First-principles data

- ScInSe2 in P-3m1, #164: r2SCAN bulk modulus B0 44 GPa
- Mn2SeTe in Pmmn, #59, (001) in-plane biaxial strain of +3%: PBEsol+DMFT (remark: not the ground state) theoretical bandgap 0.53 eV [observed: Mn2SeTe (alloy, P63mc): band gap 2.7 eV (film, UV-visible optical transmission)]
- ZrTi2MoZn2 in Cmmm, #65, +3% strain applied along the [001] axis: HSE12s theoretical bandgap 0.00 eV
- V4Pt3Co in P4/mmm, #123, lattice fixed to that of V4Ru3Co: optPBE-vdW near-Fermi-level density of states (DOS, window half-width ≈ 0.2 eV) 1.676 states/eV per atom, spin polarization near the Fermi level 6.76 %, largest atomic spin magnetic moment 0.412 μB
- CdGa2 in I4/mmm: PBEsol (remark: doubtful) near-Fermi-level density of states (DOS, window half-width ≈ 0.2 eV) 0.402 states/eV per atom, Fermi-surface average of vF 12.15 10⁵ m/s
- Mg2Cu in Fm-3m, #225: r2SCAN (remark: without LO-TO splitting) highest Γ-point phonon frequency 249 1/cm
- TlAlW2O8 in P-3m1, #164: AM05 (remark: doubtful) hole effective mass (harmonic mean over directions) 2.224 mₑ
- LaY3Ag4O4 in I4mm, #107, (100) in-plane biaxial strain of +1%: optPBE-vdW near-Fermi-level density of states (DOS, window half-width ≈ 0.4 eV) 0.231 states/eV per atom
- Sr2Au2PAs in P-6m2, #187, +2.4% strain applied along the [11-20] axis: r2SCAN volume per atom 24.3 A^3/atom
- Ga2B3NP4 in R3m: r2SCAN enthalpy of formation 0.00 eV atom⁻¹
- UCd2O5 in C2/c, #15, (001) in-plane biaxial strain of +3%, no out-of-plane cell relaxation: PBEsol static relative permittivity 17.3
- SrZrO3 in Cmcm, at 5 GPa: HSE06+BSE n_BSE(589 nm) 2.165